Ti₂SiGe (Pmmm), at 15 GPa; DFT-r2SCAN; DOS within ~0.2 eV of EF 0.489 states/eV per atom
RuNiGe2 (P21/m), +2.4% biaxial strain in the (001) plane; DFT-PBE; DOS within ~0.2 eV of EF 0.415 states/eV per atom
NbVN2 (Pmm2); DFT-r2SCAN; DOS within ~0.2 eV of EF 0.107 states/eV per atom
ZrMoN₂ (P-6m2), +1% uniaxial strain along [1-100], other dimensions held; DFT-PBE; DOS within ~0.2 eV of EF 0.524 states/eV per atom; mean carrier speed at the Fermi energy 2.564 10⁵ m/s; E_strained − E_unstrained 1.464 meV atom⁻¹; σ_uniaxial (tensile > 0) 4.370 GPa
Hf₂ZrTiSi₄ (Pm), +3% biaxial strain in the (001) plane; DFT-r2SCAN; DOS within ~0.2 eV of EF 0.261 states/eV per atom; E_strained − E_unstrained 25.35 meV atom⁻¹; direction-averaged in-plane stress σip (positive for tension) 7.902 GPa
zirconium monosilicide (P6₃/mmc), +1.6% biaxial strain in the (0001) plane, other dimensions held; DFT-PBEsol (remark: doubtful: the k-mesh, or the interpolation on it, may be too coarse); DOS within ~0.2 eV of EF 0.363 states/eV per atom; mean carrier speed at the Fermi energy 4.044 10⁵ m/s
Hf₂ZrSe₃Te₃ (P3m1), -1% biaxial strain in the (0001) plane; DFT-PBEsol; DOS within ~0.2 eV of EF 0.271 states/eV per atom
TaNb (Cmmm), +1.5% shear strain between [010] and [001]; DFT-PBEsol; DOS within ~0.2 eV of EF 1.382 states/eV per atom; mean carrier speed at the Fermi energy 5.428 10⁵ m/s; E_strained − E_unstrained 0.647 meV atom⁻¹; shearing stress 0.874 GPa
Ti2CuAl (P3m1); DFT-PBE; DOS within ~0.2 eV of EF 0.600 states/eV per atom; mean carrier speed at the Fermi energy 2.578 10⁵ m/s; direction-averaged ωp 2.755 eV; Drude ħω_p (ab-plane component) 3.215 eV; Drude plasma frequency for light polarized along c 1.446 eV; mean ρ0 × λ over crystal directions 19.16 10⁻¹⁶ Ω m²
FeNi (R-3m); DFT (LDA); DOS within ~0.2 eV of EF 0.927 states/eV per atom; mean carrier speed at the Fermi energy 3.412 10⁵ m/s; DOS spin polarization near EF -57.94 %; largest atomic spin magnetic moment 2.522 Bohr magnetons [experiment: Fe0.5Ni0.5 (alloy, Fm-3m): ordered moment = 2.6 μB (for Fe, neutron diffraction and magnetometry)]
NbWCo₆ (P-6m2), -2.4% biaxial strain in the (0001) plane; DFT-PBE; DOS within ~0.2 eV of EF 0.925 states/eV per atom
YCoGa₅ (P4/mmm); DFT-PBEsol; DOS within ~0.2 eV of EF 0.293 states/eV per atom
TiTaSi₂ (P-6m2); LDA (VWN); DOS within ~0.2 eV of EF 0.429 states/eV per atom; mean carrier speed at the Fermi energy 6.422 10⁵ m/s
face-centered cubic zirconium; DFT (LDA); DOS within ~0.2 eV of EF 1.370 states/eV per atom; mean carrier speed at the Fermi energy 5.304 10⁵ m/s
platinum monogermanide (P-3m1), on the lattice of SnGe; DFT-PBEsol; DOS within ~0.2 eV of EF 0.494 states/eV per atom
Ge₅As₃ (Pm-3m); WC (remark: doubtful); DOS within ~0.2 eV of EF 0.518 states/eV per atom
manganese aluminum (P4/mmm); DFT-PBE; DOS within ~0.2 eV of EF 0.547 states/eV per atom; mean carrier speed at the Fermi energy 4.635 10⁵ m/s; DOS spin polarization near EF -40.74 %; largest atomic spin magnetic moment 2.341 Bohr magnetons; direction-averaged ωp 5.436 eV; Drude ħω_p (ab-plane component) 4.809 eV [experiment: MnAl (τ, P4/mmm): ordered moment = 1.94 μB (for Mn)]
Cd₃PbS₄ (Pm-3m); DFT-PBEsol; DOS within ~0.2 eV of EF 0.144 states/eV per atom; GH 33.55 GPa; polycrystalline Young's modulus (Hill) 87.64 GPa; νH 0.306; longitudinal wave speed cL in a polycrystal 4.253 km/s; polycrystalline transverse sound velocity 2.248 km/s
rock-salt ScN (Fm-3m), +1.2% uniaxial strain along [110]; DFT-PBEsol; DOS within ~0.2 eV of EF 0.029 states/eV per atom; E_strained − E_unstrained 1.839 meV atom⁻¹; σ_uniaxial (tensile > 0) 4.626 GPa
SiC (P-6m2); DFT (LDA); DOS within ~0.2 eV of EF 0.081 states/eV per atom
ScB3N4 (Imm2), at 3 GPa; r²SCAN+rVV10; DOS within ~0.2 eV of EF 0.181 states/eV per atom
TaNbN (Cm), +1.6% biaxial strain in the (001) plane, other dimensions held; LAK; DOS within ~0.2 eV of EF 0.345 states/eV per atom
ThCr2Si2-type LaPd₂As₂, +4.5% biaxial strain in the (001) plane; TPSS; DOS within ~0.2 eV of EF 0.341 states/eV per atom
ZrPtSe₄ (P2/m); DFT (LDA); DOS within ~0.2 eV of EF 0.080 states/eV per atom
LaCrGe₃ (P6₃/mmc); SCAN; DOS within ~0.2 eV of EF 0.403 states/eV per atom; DOS spin polarization near EF 19.70 %; largest atomic spin magnetic moment 2.236 Bohr magnetons [experiment: ordered moment = 1.25 μB (hexagonal BaNiO3-type, for Cr)]
osbornite (titanium mononitride), at 12 GPa; DFT-PBE; DOS within ~0.2 eV of EF 0.385 states/eV per atom; mean carrier speed at the Fermi energy 7.583 10⁵ m/s; direction-averaged ωp 8.132 eV; mean ρ0 × λ over crystal directions 5.817 10⁻¹⁶ Ω m² [experiment: TiN (Fm-3m) at ambient pressure: plasma energy = 7 eV]
Na₅AsF₂ (P4/mmm), at 12 GPa; DFT (LDA); DOS within ~0.2 eV of EF 0.181 states/eV per atom
TiPtS₄ (P-3m1); DFT-PBEsol; DOS within ~0.2 eV of EF 0.195 states/eV per atom
Pb₂C (Imm2), at 4 GPa; DFT-PBEsol; DOS within ~0.2 eV of EF 0.336 states/eV per atom
TiPt (Pm-3m), on the lattice of HfPt; WC; DOS within ~0.2 eV of EF 1.579 states/eV per atom; mean carrier speed at the Fermi energy 3.513 10⁵ m/s
NbZr2CN2 (I4mm); DFT-PBE; DOS within ~0.2 eV of EF 0.315 states/eV per atom; direction-averaged ωp 6.406 eV; Drude ħω_p (ab-plane component) 7.404 eV; Drude plasma frequency for light polarized along c 3.667 eV; mean ρ0 × λ over crystal directions 9.185 10⁻¹⁶ Ω m²; ρλ perpendicular to the c-axis 7.075 10⁻¹⁶ Ω m²
WSbCl (P-6m2), at 1 GPa; r²SCAN+rVV10; DOS within ~0.2 eV of EF 0.589 states/eV per atom